First-principles data

At the GAM level, As incorporated on the Se sublattice (site 1 of 3) in lanthanum copper tin selenide La3CuSnSe7 [P6_3, hexagonal] (sublattice concentration 1/14) (remark: doubtful: it relaxed to a cell whose proportions differ from the given one's by over 8%) shows a theoretical widest gap near the Fermi level of 0.948 eV and a theoretical gap between filled and empty levels of 0.000 eV.
At the r2SCAN meta-GGA level, Si incorporated on the Sb sublattice (site 3 of 4) in InAl5As2Sb4 [P3m1, trigonal] (sublattice concentration 1/12) shows a theoretical widest gap near the Fermi level of 0.539 eV and a theoretical gap between filled and empty levels of 0.000 eV.
According to evGW@r²SCAN, a neutral Na-on-As antisite (next to 4 Li and 2 Na) in cesium sodium lithium arsenide Cs2NaLi3As2 [Pm, monoclinic] (calculated in a cell of 32 atoms) (remark: doubtful) has a theoretical widest gap near the Fermi level of 0.764 eV and a theoretical gap between filled and empty levels of 0.764 eV.
According to HSE06 hybrid DFT, Ge incorporated on the P sublattice in ZnSiPAs [I2_12_12_1, orthorhombic] (sublattice concentration 1/8) has a theoretical widest gap near the Fermi level of 1.294 eV and a theoretical gap between filled and empty levels of 0.000 eV.
At the HSE06 hybrid DFT level, a neutral missing Ga atom (site 1 of 3) in a sheet of ordered In0.25Ga0.75Se (calculated in a cell of 32 atoms) (remark: doubtful: the moment doesn't fit the electron count, so bands are partly filled on this k-mesh) shows a theoretical widest gap near the Fermi level of 1.773 eV, a theoretical gap between filled and empty levels of 0.000 eV, a net spin moment of the cell of 0.500 μB and a largest spin moment on one atom of 0.021 μB.
At the r2SCAN meta-GGA level, P incorporated on the O sublattice (next to 2 Ti) in K2NiF4-type Sr2TiO4 (sublattice concentration 1/20) shows a theoretical widest gap near the Fermi level of 1.101 eV and a theoretical gap between filled and empty levels of 1.101 eV. In experiments on Sr2TiO4 (I4/mmm), the optical gap is 3.46 eV (from a Tauc plot for an indirect gap, at an unstated temperature, by diffuse reflectance, on a powder).
At the AM05 level, Ca2BiSbO6 [R3, rhombohedral] shows a theoretical widest gap near the Fermi level of 2.544 eV and a theoretical gap between filled and empty levels of 2.544 eV.
According to r2SCAN meta-GGA, Br substituting for Te in Rb2NaLiTe2 [P-4m2] (1 in 8) has a theoretical widest gap near the Fermi level of 2.373 eV and a theoretical gap between filled and empty levels of 0.000 eV.